Simulation summary

## K₄GeSe₄ (space group P4̄3n)
r2SCAN+rVV10 results
calculated electronic band gap: 2.62 eV
observed: K4GeSe4 (cubic): band gap = 2.46 eV

## AuBO₃ (space group C2/c)
HSE06 hybrid DFT results
calculated smallest direct band-gap energy Eg,dir: 2.79 eV

## (100) LuNi₃Ru₃P₄ surface (space group Pm)
PET-MAD (on structures that it relaxed, not DFT) results
activation energy for dissociative chemisorption of CO(g) (ML potential energies and geometries): 1.42 eV
CO dissociation barrier from the adsorbed state, with energies and relaxed structures from a machine-learned interatomic potential: 3.34 eV

## Cu: the Cu(111) surface with 2 C and 3 O added, structure 43ef10
Our DFT code (PBEsol) results
E − E_start: -0.25 eV

## α-quartz GeO2 (space group P3121)
r2SCAN meta-GGA results
cell volume per atom: 13.6 Å^3/atom
observed: volume = 13.54 Å³/atom (298 K, diffraction)

## GaP (dopant: Cd, doping level: 4×10¹⁴/cm³, strain: +0.32%)
VASP (PBEsol) results
remark: the next with an even envelope
level spacing ΔE (ground to next level): 16.3 meV

## benitoite-type BaSi₄O₉
DFT (PBEsol) results
density: 3.80 g/cm3

## CaGaC3 (space group P6/mmm)
r2SCAN meta-GGA results
magnetic moment: 0.00 μB per atom

## SrCaZnF6 (space group Cmc21)
DFT-LDA results
magnetic moment: 0.00 μB per atom

## (101) Th₂Ge surface (space group I4/mcm)
DFT (PBE) results
workfunction: 3.03 eV

## SrAs₂O₆ (space group P3̄1m)
r2SCAN meta-GGA results
cell volume per atom: 12.5 Å^3/atom

## GaP incorporating 40% GaAs and 10^18.8 magnesium atoms per cm³, grown at 1000 °C with anion share 0.77 under a hydrogen pressure of 10^−4 bar and subsequently heat-treated at 600 °C
VASP (PBEsol) results
decimal logarithm of the hole number density per cubic centimetre: 18.80
base-10 logarithm of the equilibrium solubility in cm⁻³: 19.65
dopant supersaturation: -0.319 eV

## Al₂SeS₂ (space group R3̄m)
r2SCAN+rVV10 results
calculated smallest direct band-gap energy Eg,dir: 1.92 eV

## La₂GeI₂ (space group R3̄m)
r2SCAN+rVV10 results
density: 5.34 g/cm3
energy relative to competing phases: -18 meV atom⁻¹
cohesive energy Ec: 4.56 eV/atom

## LiBa₂YSi₂ (space group P4̄m2)
r2SCAN+rVV10 results
cell volume per atom: 29.6 Å^3/atom

## YCu (space group Pm-3m)
r2SCAN meta-GGA results
formation enthalpy: -0.22 eV/atom
observed: formation enthalpy = -39 kJ/mol

## Zn3SbI3 (space group R3m)
r2SCAN+D4 results
cell volume per atom: 32.8 Å^3/atom

## YScNi (space group Pnma), interstitial H
r2SCAN meta-GGA results
H binding energy (one added atom): 0.90 eV
partial atomic volume of a single added H atom: 2.0 Å^3
change in the cell's net magnetic moment due to a single hydrogen interstitial: 0.00 Bohr magnetons

## Pt3Cd (space group Pm-3m), (111) surface
DFT (PBE) results
surface energy: 1.17 J/m^2

## Cu at the Al site of OFF-type silica containing 2 Ge
Our DFT code (rVV10) results
−ΔE_ads(CO): 144 kJ/mol
−ΔE_ads(N₂): 77.4 kJ/mol
−ΔE_ads(CO₂): 44.2 kJ/mol
restricting pore diameter: 6.0 angstrom

## HfNF (space group P21/m)
r2SCAN meta-GGA results
magnetic moment: 0.00 μB per atom

## ZrBeSi (space group P6₃/mmc)
r2SCAN+rVV10 results
cell volume per atom: 14.5 Å^3/atom

## ⅓ CN + ⅓ F + ⅓ I on Si(111) at −1% strain
VASP (PBE) results
ΔE_graft: -0.490 eV per site
ionization potential: 6.49 eV
electron affinity (E_vac − EC): 6.00 eV

## In2O3: In2O3 with 3 O and 1 H added, in charge state −1, structure 56dfc8
Our DFT code (PBEsol) results
E − E_start: 0.07 eV

## Sc2Ni2Pb (space group Cmmm), (111) surface, no spin
r2SCAN meta-GGA results
surface energy: 1.20 J/m^2

## Zn-ZIF with Cl at the 2-position and H at the 4- and 5-positions of the linker
Our DFT code (rVV10) results
bulk modulus of elasticity: 7.46 GPa
static dielectric constant (k value): 2.08
density: 1.06 g/cm3

## MoTeO₆ (space group R3̄), gap: HSE06, wavelength: 589, thickness: 500
r2SCAN+U with independent particles and HSE06's gap, at 589 nm results
index of refraction at λ = 589 nm (if hν is below the direct bandgap): 2.61
Δn at 589 nm (for hν < direct Eg): 0.054

## (331) Li₂AuSn surface (space group F4̄3m)
DFT (PBE) results
surface energy: 0.66 J/m^2

## 20 µm of hexagonal (2H) carbon with a dopant density of 4×10¹⁵ cm⁻³
Quantum ESPRESSO (PBE) results
VBR: 3960 V
electric field F at αe = 10⁴ cm⁻¹: 7.32 MV/cm
minimum hole energy for impact ionisation: 6.40 eV

## Cs₃SrSnCl₇ (space group I4mm)
HSE06 hybrid DFT results
calculated smallest direct band-gap energy Eg,dir: 2.19 eV

## 1e15 cm⁻³ doped Ga₃InP₄ of thickness 0.92 µm
VASP (mBJ) results
VBR: 55.3 V
electric field at αp = 10⁴ cm⁻¹: 0.571 MV/cm

## (001) Pt₅Si surface (space group I4/mcm)
r2SCAN meta-GGA results
surface energy: 1.33 J/m^2